{"formula": "Lu4PAsBiSb", "sg": "P2/m", "xc": "SOGGA", "theoretical band gap [eV]": 0.00}
{"formula": "AsSb3Se3Te3", "sg": "Pm", "xc": "HSE06 hybrid DFT", "theoretical band gap [eV]": 0.51}
{"formula": "ordered Cs0.5Rb0.5LiS", "sg": "P4mm", "xc": "GW (G₀W₀@HSE06)", "theoretical band gap [eV]": 4.70}
{"formula": "LaAgMgGa4", "sg": "P4/mmm", "xc": "HSE06 hybrid DFT", "theoretical band gap [eV]": 0.00}
{"formula": "CaSSeSn", "sg": "Pmm2", "xc": "HSE06 hybrid DFT", "theoretical band gap [eV]": 0.34}
{"formula": "hcp Ir", "case": "+2.4% isotropic strain within the (11-20) plane", "xc": "DFT (PBEsol)", "theoretical band gap [eV]": 0.00, "experiment": "unstrained Ir (Fm-3m): band gap = 0 eV (a metal, no gap)"}
{"formula": "AgNbZr", "sg": "I4mm", "xc": "r2SCAN meta-GGA", "theoretical band gap [eV]": 0.00}
{"formula": "Ag2CuS4Si", "sg": "I-4", "xc": "DFT (PBEsol)", "theoretical band gap [eV]": 0.00}
{"formula": "HfPtS3Se", "sg": "Cm", "xc": "HSE06 hybrid DFT", "theoretical band gap [eV]": 1.09}
{"formula": "GaMnRh2", "sg": "Fm-3m", "xc": "HSE12", "theoretical band gap [eV]": 0.00}
{"formula": "C15 Cr2Nb", "sg": "Fd-3m", "case": "uniaxial strain ∥ [110]: -2.4%", "xc": "WC", "theoretical band gap [eV]": 0.00}
{"formula": "LaSi4Ti2", "sg": "I4/mmm", "xc": "HISS", "theoretical band gap [eV]": 0.00}
{"formula": "AlLaLiZn2", "sg": "Imm2", "xc": "r2SCAN meta-GGA", "theoretical band gap [eV]": 0.00}
{"formula": "alpha-BiFeO3", "xc": "mBJ", "theoretical band gap [eV]": 2.41}
{"formula": "ordered Ta0.75Nb0.25W", "sg": "Cmmm", "xc": "optB88-vdW", "theoretical band gap [eV]": 0.00}
{"formula": "Pb3Sn2SeTe4", "sg": "R-3m", "case": "+0.8% biaxial strain in the (11-20) plane", "xc": "HSE06 hybrid DFT", "theoretical band gap [eV]": 0.60}